r2SCAN meta-GGA run on Sr2AuO3 (C2/m) finished: calculated Kane energy of the transition across the least direct gap = 3.40 eV, calculated height of the onset of absorption above the band gap = 0.01 eV
DD-r2SCANH with spin-orbit coupling run on Rb3(NO2)Br2 (P1) finished: calculated band gap = 7.27 eV
HSE06+D3 run on BiAlTe (R-3m) finished: net moment = 0.00 μB/atom
r2SCAN meta-GGA run on Os2PtBe (P3m1), no spin finished: density = 18.56 g/cm³, cohesive energy = 6.58 eV/atom, states at Fermi level = 0.52 per eV per atom
r2SCAN, of the electrons alone, at long wavelengths run on PtGeS (Pmn21) finished: refractive index = 3.986, birefringence = 0.237
r2SCAN meta-GGA run on PaRhP (P-6m2), element: Rh finished: mean screening shift of Rh 3d5/2 = 0.43 eV
r2SCAN meta-GGA run on ThPdAs2 (P4/nmm) (remark: the magnetic order is undecided) finished: net moment = 0.04 μB/atom
r2SCAN+rVV10, for the best-conducting or the mean polarisation run on 1H-CaAlSi finished: photon energy at which transitions between bands give an ε2 of 1 for the best-conducting or the mean polarisation = 0.97 eV, energy of the lowest plasmon for the best-conducting or the mean polarisation = 0.98 eV
HSE06 hybrid DFT run on HgBrCl (Cmc21) finished: calculated least direct gap = 3.54 eV
r2SCAN meta-GGA run on Na3NbO4 (R3m) finished: net moment = 0.00 μB/atom
r2SCAN+rVV10 run on indium(I) iodide (Cmcm) finished: mean electron mass = 0.25 m_e
HSE06 hybrid DFT run on SrZrO3 (Pnma) finished: calculated band gap = 5.31 eV
PBEsol, at 300 K with vibrations run on Zr5PdBi3 (P63/mcm) finished: volume at 300 K with vibrations by PBEsol = 21.87 Å³ per atom
r2SCAN+rVV10 run on TaNbO4 (Cmmm) finished: net moment = 0.00 μB/atom
r2SCAN+rVV10 run on InAlS3 (R3m) finished: volume = 21.5 Å³/atom
r2SCAN meta-GGA run on Au2SnBr6 (Fddd) finished: electronic permittivity = 4.38
r2SCAN meta-GGA run on ZrZnIn2 (P4/mmm) finished: density = 8.02 g/cm³, states at Fermi level = 0.239 per eV per atom
r2SCAN meta-GGA run on Na2Nb2(P2O7)3 (P63/m) finished: net moment = 0.00 μB/atom
r2SCAN, averaged at 300 K run on TeO3 (R-3c) finished: mean hole mass = 3.48 mₑ
r2SCAN+D4, averaged at 300 K run on YBi2O4I (P4/mmm) finished: mean hole mass = 0.81 mₑ
Boltzmann equation in PET-MAD (on a structure that the potential relaxed and DFT didn't) run on HgGeTeO6 (P312), temperature: 300 finished: free path beyond which half of the heat is carried at 300 K by the Boltzmann equation in a learned potential = 8.6 nm
r2SCAN meta-GGA run on K3Y(BO3)2 (Pnnm) finished: density = 3.05 g/cm³, energy above competing phases = -44 meV/atom, cohesive energy = 5.71 eV/atom
r2SCAN meta-GGA run on SrLaPt2Sb2 (P-3m1), no spin finished: energy of formation = -1.22 eV/atom
PBEsol, for one domain at 0 K run on SrZnGeS4 (I-4) finished: size of the longitudinal piezoelectric coefficient d along c = 0.0 pC/N
r2SCAN meta-GGA run on BiAlO3 (R3m) finished: largest coupling of a longitudinal thickness vibration = 36.1 %, largest longitudinal piezoelectric strain coefficient = 89.6 pC/N, largest longitudinal piezoelectric stress coefficient = 5.19 C/m², largest longitudinal piezoelectric voltage coefficient = 112.0 mV m/N, hydrostatic piezoelectric coefficient = 18.4 pC/N, largest piezoelectric shear coefficient = 184.8 pC/N
HSE06 hybrid DFT run on Na4Ti4SnO12 (P3) finished: calculated band gap = 4.31 eV
r2SCAN, averaged at 300 K run on BaZnSi2O6 (C2/c) finished: mean hole mass = 3.48 mₑ
at 0 K, r2SCAN run on AgInSiSe4 (I-4) finished: largest clamped Pockels coefficient r = 6.88 pm/V, largest clamped n³r = 113.7 pm/V, clamped n³r over the permittivity along the field in the best direction = 11.78 pm/V
optB86b-vdW run on tellurium monoiodide (Cm) finished: calculated band gap = 0.75 eV; vs measured: TeI (P-1): band gap = 1.1 eV (300 K, thermal activation)
r2SCAN meta-GGA run on MgIr2Pt (Imm2) finished: energy of formation = -0.29 eV/atom
HSE06 hybrid DFT run on calcium tungstate (P2/c) finished: calculated least direct gap = 5.10 eV
r2SCAN+D4 run on ZrBrCl2 (Cmcm) finished: volume = 28.9 Å³/atom